First-principles data

Compound  Symmetry  Case  Functional  Remark  Result  experiment
Ga$_{9}$NAs$_{8}$  P31m  -  M05  -  calculated widest gap near the Fermi level 1.254 eV; calculated gap between filled and empty levels 1.254 eV  -
ordered ScTa$_{0.5}$Nb$_{0.5}$O$_{4}$  P2  Y$_{Sc}$ center (site 2 of 2), 1/4 substitution  r²SCAN  -  calculated widest gap near the Fermi level 4.186 eV; calculated gap between filled and empty levels 4.186 eV  -
MgZrTa2O8  P2  P substituting for O (site 2 of 4), 1 in 16  DD-PBE0  -  calculated widest gap near the Fermi level 2.029 eV; calculated gap between filled and empty levels 2.029 eV; net spin moment of the cell 1 μB; largest spin moment on one atom 0.307 μB  -
Cs2Li4AsSb  Pmm2  neutral O interstitial, 32-atom cell  HSE  -  calculated widest gap near the Fermi level 1.434 eV; calculated gap between filled and empty levels 1.434 eV  -
ordered In$_{0.375}$Ga$_{0.5}$Al$_{0.125}$N  R3m  Ge$_{In}$ center (site 2 of 3), 1/9 substitution  HSE  doubtful  calculated widest gap near the Fermi level 0.822 eV  -
ordered Al$_{0.5}$Ga$_{0.5}$N  P3m1  neutral v$_{Al}$ center (site 1 of 2), supercell of 32 atoms  DFT-LDA  doubtful: the moment doesn't fit the electron count, so bands are partly filled on this k-mesh  calculated widest gap near the Fermi level 2.206 eV; calculated gap between filled and empty levels 0.000 eV  -
sphalerite-type CdTe  -  Si$_{Te}$ center, with 25% silicon  M11-L  -  calculated widest gap near the Fermi level 1.814 eV; calculated gap between filled and empty levels 0.000 eV  undoped CdTe (F-43m): band gap = 1.44 eV (298 K)
K$_{5}$F$_{4}$Cl  R$\bar{3}$m  neutral v$_{K}$ center (site 2 of 3), supercell of 40 atoms  HSE  -  calculated widest gap near the Fermi level 6.173 eV; calculated gap between filled and empty levels 0.000 eV; net spin moment of the cell 1 μB; largest spin moment on one atom 0.322 μB  -
AlIn$_{5}$P$_{5}$As  Cm  neutral Al$_{In}$ center (site 5 of 5), supercell of 36 atoms  HISS+SOC  -  calculated widest gap near the Fermi level 1.937 eV; calculated gap between filled and empty levels 1.937 eV  -
AgC$_{2}$N$_{3}$  Pnma  -  HSE  -  calculated widest gap near the Fermi level 4.864 eV; calculated gap between filled and empty levels 4.864 eV  -
Nb$_{6}$Mg$_{3}$O$_{11}$  P$\bar{3}$m1  Zn$_{Mg}$ center (4-fold site), 1/6 substitution  PBE0  -  calculated widest gap near the Fermi level 1.959 eV; calculated gap between filled and empty levels 1.959 eV  -
MgCdZnSe3  Cm  -  DFT-LDA  -  calculated widest gap near the Fermi level 1.065 eV; calculated gap between filled and empty levels 1.065 eV  -
ordered SnS$_{0.5}$Se$_{1.5}$  P3m1  Al$_{Sn}$ center (site 1 of 4), 1/12 substitution  DFT-LDA  -  calculated widest gap near the Fermi level 0.262 eV; calculated gap between filled and empty levels 0.000 eV  -
baddeleyite-type TiO2  P21/c  Sb substituting for Ti, 1 in 8  HSE  -  calculated widest gap near the Fermi level 3.392 eV; calculated gap between filled and empty levels 0.000 eV  undoped TiO2 (phase not stated): band gap = 3.05 eV (above 800 K)
ordered Sn$_{0.4}$Ge$_{0.2}$Si$_{0.4}$  P$\bar{1}$  -  TASK  doubtful: the k-points may have missed a band edge, or a crossing of bands  calculated widest gap near the Fermi level 0.391 eV; calculated gap between filled and empty levels 0.391 eV  -
LuSi$_{2}$NbO$_{8}$  I$\bar{4}$  neutral v$_{O}$ center (site 1 of 2), supercell of 60 atoms  HSE  -  calculated widest gap near the Fermi level 2.163 eV; calculated gap between filled and empty levels 1.996 eV  -
Cs3Li3As2  R-3m  -  GGA-PBEsol  -  calculated widest gap near the Fermi level 1.069 eV; calculated gap between filled and empty levels 1.069 eV  -
lithium niobate-type ZnGeO$_{3}$  -  Rh$_{Ge}$ center, 1/8 substitution  HISS  doubtful  calculated widest gap near the Fermi level 2.698 eV  -
ReGe$_{5}$N$_{6}$O$_{3}$  P1  closely spaced impurity pair  HSE  -  calculated widest gap near the Fermi level 1.665 eV; calculated gap between filled and empty levels 1.665 eV; interaction energy of the pair (negative for attraction) -0.968 eV  -
ordered K$_{0.5}$Na$_{0.5}$AuSe  Amm2  neutral Se$_{Au}$ center, supercell of 24 atoms  GGA-PBEsol  -  calculated widest gap near the Fermi level 1.574 eV; calculated gap between filled and empty levels 0.000 eV  -
ZnSr$_{2}$Te$_{2}$F$_{2}$  P$\bar{4}$m2  Cl$_{F}$ center (site 2 of 2), 1/8 substitution  r2SCAN0  -  calculated widest gap near the Fermi level 3.592 eV; calculated gap between filled and empty levels 3.592 eV  -
ZrCaSi$_{2}$O$_{7}$  C2  B$_{Si}$ center, 1/6 substitution  HSE  -  calculated widest gap near the Fermi level 3.800 eV; calculated gap between filled and empty levels 2.457 eV; net spin moment of the cell 1 μB; largest spin moment on one atom 0.676 μB  -
UY$_{6}$O$_{12}$  R$\bar{3}$  -  HSE  -  calculated widest gap near the Fermi level 3.772 eV; calculated gap between filled and empty levels 3.772 eV  -
Zn$_{2}$CdSeTe$_{2}$  C222  As$_{Se}$ center, 1/4 substitution  HSE  -  calculated widest gap near the Fermi level 0.588 eV; calculated gap between filled and empty levels 0.000 eV  -
CdNaSbS$_{3}$  C2/c  neutral v$_{Cd}$ center (site 1 of 2), supercell of 24 atoms  HLE17  -  calculated widest gap near the Fermi level 1.743 eV; calculated gap between filled and empty levels 0.000 eV  -
In$_{6}$P$_{2}$AsSb$_{3}$  Pmm2  Cd$_{In}$ center (site 6 of 6), 1/12 substitution  HSE  -  calculated widest gap near the Fermi level 0.202 eV; calculated gap between filled and empty levels 0.000 eV  -
KNaCdSnS4  I-4  -  vdW-DF-cx  -  calculated widest gap near the Fermi level 1.864 eV; calculated gap between filled and empty levels 1.864 eV  -
beta-V2O5  P21/m  Al substituting for V (4-fold site), 1 in 8  r2SCAN0  -  calculated widest gap near the Fermi level 2.908 eV; calculated gap between filled and empty levels 2.908 eV; net spin moment of the cell 2 μB; largest spin moment on one atom 0.814 μB  undoped V2O5 (Pmmn): band gap = 2.23 eV
MoY$_{3}$O$_{6}$  R$\bar{3}$  -  rev-vdW-DF2+U  doubtful  calculated widest gap near the Fermi level 2.373 eV  -
open-framework Si (Si24)  Cmcm  W substituting for Si (site 2 of 3), 1 in 36  HSE  -  calculated widest gap near the Fermi level 0.965 eV; calculated gap between filled and empty levels 0.965 eV; net spin moment of the cell 2 μB; largest spin moment on one atom 1.271 μB  undoped Si (Si24, Cmcm): band gap = 1.35 eV (quasi-direct)
α-Si$_{3}$N$_{4}$  P31c  Cd$_{Si}$ center (site 2 of 2), 1/12 substitution  GGA-PBEsol  doubtful: the moment doesn't fit the electron count, so bands are partly filled on this k-mesh  calculated widest gap near the Fermi level 3.677 eV; calculated gap between filled and empty levels 0.000 eV  undoped Si3N4 (P31c): optical gap = 5.6 eV (powder, diffuse reflectance edge)
SrNa$_{2}$O$_{2}$  P$\bar{3}$m1  La$_{Sr}$ center, 1/6 substitution  DSH  -  calculated widest gap near the Fermi level 4.236 eV; calculated gap between filled and empty levels 0.000 eV  -